DFT results

Compound, Space group, System, Theory, Remark, Result, expt.
Cu2S, P43212, -1% uniaxial strain along [110], PET-OMat-S (machine-learned potential), -, lowest optical-branch frequency at the BZ center (negative for an imaginary mode) 47.57 cm⁻¹, -
Ca2SnZrO6, Fm-3m, on the lattice of Pb2SnZrO6, r²SCAN+rVV10, -, calculated E_g 4.13 eV, -
cobalt aluminide, R-3m, -, rSCAN, -, net magnetic moment μ 0.51 Bohr magnetons per atom, -
MgNiPCl, I-4m2, -, DFT-PBE, -, V/N 17.9 Å³ per atom, -
LaLuFe2O6, R32, -, DFT-PBEsol, -, net magnetic moment μ 0.58 Bohr magnetons per atom, -
W2IrPt, Pmm2, -, optB88-vdW, -, density of states within about 0.2 eV of the Fermi energy 0.510 states/eV per atom; average Fermi velocity 5.222 10⁵ m/s, -
Co4GaGe3, R3, "under biaxial strain of +2% in the (11-20) plane, other dimensions fixed", CHGNet 0.3.0 (machine-learned potential), -, total energy per atom referenced to zero strain 9.995 meV atom⁻¹; average in-plane stress (tensile positive) 6.074 GPa, -
TiPtAl2, Fm-3m, -1% uniaxial deformation along [110], DFT-PBE, -, net magnetic moment μ 0.53 Bohr magnetons per atom, -
wurtzite GaP, P63mc, +1% biaxial strain in the (0001) plane, DFT-PBE, doubtful, "relative permittivity ε_r (electronic contribution, averaged over directions) 10.46; polarization-averaged long-wavelength refractive index 3.234", "unstrained GaP (F-43m): electronic permittivity 9.11, refractive index 3.02"
Al3FeCo2Ni2, I4mm, +0.8% uniaxial strain along [100], DFT-PBE, -, net magnetic moment μ 0.64 Bohr magnetons per atom, -
RuNiSi2, P2_1, -2% uniaxial deformation along [001], MACE-MPA-0 (machine-learned potential), without LO-TO splitting, highest optical phonon frequency at Γ 379 cm⁻¹, -
RePdAs, P-62m, -, DFT-PBEsol, -, density of states within about 0.2 eV of the Fermi energy 0.789 states/eV per atom, -